MACE-MPA-0 (machine-learned potential) run on ordered Ga0.5Al0.5As (F-43m) finished: total-energy difference E − E(ordered R3m) = 0.154 meV/atom
RPBE run on Mn3Ni2AgP3 (Amm2), -1.6% biaxial strain in the (001) plane finished: net spin moment = 0.7 Bohr magnetons per atom
GGA-PBE run on niggliite (PtSn) (remark: without LO-TO splitting) finished: highest-frequency Γ mode without LO–TO splitting = 178 1/cm
GGA-PBEsol run on InCl (Cmcm) (remark: without LO-TO splitting) finished: highest-frequency Γ mode without LO–TO splitting = 132 1/cm
GGA-PBEsol run on cobalt pentlandite (Co9S8), -2% biaxial strain in the (001) plane finished: density of electronic states g(E) within roughly 0.4 eV on either side of the Fermi level = 0.384 states/eV per atom, E_strain = 10.48 meV/atom, mean in-plane stress (negative in compression) = -6.433 GPa
GGA-PBEsol run on Sr3Fe2O5 (Immm), +1% biaxial strain in the (001) plane, other dimensions held (remark: doubtful) finished: net spin moment = 0.5 Bohr magnetons per atom
MACE-MPA-0 (machine-learned potential) run on Zn2HfSnO6 (P21/c) finished: K_0 = 177 GPa
GGA-PBE run on NbVO5 (Cm), +3% biaxial strain in the (001) plane, other dimensions held finished: harmonic mean of the directional hole effective masses = 2.328 m_e, E_strain = 26.24 meV/atom, mean in-plane stress (negative in compression) = 9.601 GPa
PET-OMAD-S (machine-learned potential) run on Na2SnPbI6 (P4/mmm), at 6 GPa finished: atomic volume = 37 Å³ per atom
EAM (force field) run on Fe3Co2Cu7 (P-4m2) finished: atomic volume = 12 Å³ per atom
GGA-PBE run on La3MnBi5 (P63/mcm) finished: lattice parameter a = 9.758 Å, lattice constant c = 6.612 Å; vs observed: a = 9.714, c = 6.488 Å (193 K, diffraction)
rev-vdW-DF2 run on NbW3Se8 (Pmm2), +3.6% uniaxial strain along [100] finished: density of electronic states g(E) within roughly 0.4 eV on either side of the Fermi level = 0.258 states/eV per atom